DFT-r2SCAN predicts that inverse perovskite Ti₃InN has a largest atomic moment of 0.38 μB, a magnetisation of 0.00 T, a size of the spin polarisation at Fermi level of 0.0 % and a lead of parallel spins over the best other order of -8 meV per magnetic atom. DFT-r2SCAN predicts that trigonal U₃ZrP₂N₄ in P-3m1, trigonal has a largest atomic moment of 1.07 μB, a magnetisation of 0.00 T, a size of the spin polarisation at Fermi level of 0.0 % and a lead of parallel spins over the best other order of -6 meV per magnetic atom. DFT-r2SCAN gives beta-MnNi a largest atomic moment of 3.78 μB, a magnetisation of 2.25 T, a size of the spin polarisation at Fermi level of 40 % and a lead of parallel spins over the best other order of 17 meV per magnetic atom. DFT-r2SCAN gives tetragonal ordered MnGa₀.₆Al₀.₄ in P4/mmm, tetragonal a largest atomic moment of 3.44 μB, a magnetisation of 0.00 T, a size of the spin polarisation at Fermi level of 0.0 % and a lead of parallel spins over the best other order of -61 meV per magnetic atom. DFT-r2SCAN predicts that orthorhombic Rb₂CuO₂ in Immm, orthorhombic has a largest atomic moment of 0.41 μB, a magnetisation of 0.00 T and a lead of parallel spins over the best other order of -2.3 meV per magnetic atom. r2SCAN+rVV10 gives cubic Rb₂HgNiCl₆ in Fm-3m, cubic a largest atomic moment of 1.53 μB, a magnetisation of 0.00 T and a lead of parallel spins over the best other order of -68 meV per magnetic atom. DFT-r2SCAN predicts that YVGe in P4/nmm has a largest atomic moment of 0.21 μB, a magnetisation of 0.13 T, a size of the spin polarisation at Fermi level of 39 % and a lead of parallel spins over the best other order of 5 meV per magnetic atom. r2SCAN+U gives orthorhombic CaMnCl₄ in Fdd2, orthorhombic a largest atomic moment of 4.50 μB, a magnetisation of 0.00 T and a lead of parallel spins over the best other order of -12 meV per magnetic atom. DFT-r2SCAN gives RbCu(SO4)2 in P321 (remark: the magnetic order is undecided) a largest atomic moment of 0.97 μB, a magnetisation of 0.14 T and a lead of parallel spins over the best other order of 0.0 meV per magnetic atom. Experiment gives FeH (P63/mmc) an ordered moment of 2.2 μB (powder, for Fe). Experiment gives FeH (ε' (double hcp), P63/mmc) a saturation moment per atom of 1.1 μB (0 K, approximate, x about 1). DFT-r2SCAN gives fcc FeH a largest atomic moment of 2.48 μB, a magnetisation of 2.18 T, a size of the spin polarisation at Fermi level of 59 % and a lead of parallel spins over the best other order of 52 meV per magnetic atom. DFT-r2SCAN predicts that CuMoO₄-III has a largest atomic moment of 0.66 μB, a magnetisation of 0.00 T and a lead of parallel spins over the best other order of -19 meV per magnetic atom. DFT-r2SCAN predicts that orthorhombic ZrMnFe₃P₂ in Pmn2₁, orthorhombic has a largest atomic moment of 2.86 μB, a magnetisation of 0.00 T, a size of the spin polarisation at Fermi level of 0.0 % and a lead of parallel spins over the best other order of -13.8 meV per magnetic atom. r2SCAN+rVV10 gives monoclinic Cu₂(CO₃)Br₂ in C2, monoclinic a largest atomic moment of 0.58 μB, a magnetisation of 0.00 T and a lead of parallel spins over the best other order of -18 meV per magnetic atom. DFT-r2SCAN predicts that trigonal Pb₄MnTe₅ in P-3m1, trigonal has a largest atomic moment of 4.53 μB, a magnetisation of 0.00 T and a lead of parallel spins over the best other order of -18 meV per magnetic atom. DFT-r2SCAN predicts that tetragonal CaCoC in P4₂/mmc, tetragonal has a largest atomic moment of 1.67 μB, a magnetisation of 0.00 T, a size of the spin polarisation at Fermi level of 0.0 % and a lead of parallel spins over the best other order of -131 meV per magnetic atom. DFT-PBE gives tetragonal ZrCr₂H₂ in I-4, tetragonal a largest atomic moment of 0.99 μB, a magnetisation of 0.00 T, a size of the spin polarisation at Fermi level of 0.0 % and a lead of parallel spins over the best other order of -13 meV per magnetic atom. DFT-PBE gives cubic K₂HgF₆ in Fm-3m, cubic a largest atomic moment of 0.52 μB, a magnetisation of 0.00 T and a lead of parallel spins over the best other order of -14 meV per magnetic atom. As measured, CsNiF3 (P63/mmc) has an ordered moment of 2.26 μB (for Ni, neutron diffraction). As measured, CsNiF3 (phase not stated) has a saturation moment per atom of 0.12 μB (4.2 K, not the form ordering near 2.7 K). DFT-r2SCAN gives hexagonal CsNiF₃ (remark: the magnetic order is undecided) a largest atomic moment of 1.70 μB, a magnetisation of 0.27 T and a lead of parallel spins over the best other order of 0.0 meV per magnetic atom. r2SCAN+rVV10 predicts that triclinic MnPS₄ in P-1, triclinic has a largest atomic moment of 3.60 μB, a magnetisation of 0.00 T and a lead of parallel spins over the best other order of -8.6 meV per magnetic atom. r2SCAN+U gives triclinic Na₃MnNbO₅ in P-1, triclinic a largest atomic moment of 4.22 μB, a magnetisation of 0.00 T and a lead of parallel spins over the best other order of -9 meV per magnetic atom. DFT-r2SCAN gives cubic Ba₂AgSbO₆ in Fm-3m, cubic (remark: the magnetic order is undecided) a largest atomic moment of 0.36 μB, a magnetisation of 0.00 T, a size of the spin polarisation at Fermi level of 0.0 % and a lead of parallel spins over the best other order of -0.9 meV per magnetic atom. r2SCAN+U gives trigonal Ac₆NiMn₅O₁₈ in P-3, trigonal a largest atomic moment of 3.77 μB, a magnetisation of 0.65 T and a lead of parallel spins over the best other order of 17 meV per magnetic atom. r2SCAN+U gives tetragonal Ra₂VSi₂O₇Br in P4bm, tetragonal a largest atomic moment of 1.53 μB, a magnetisation of 0.00 T and a lead of parallel spins over the best other order of -3 meV per magnetic atom. DFT-r2SCAN predicts that Gd3Ta2N6 in I4/mmm has a largest atomic moment of 6.93 μB, a magnetisation of 0.00 T, a size of the spin polarisation at Fermi level of 0.0 % and a lead of parallel spins over the best other order of -2 meV per magnetic atom.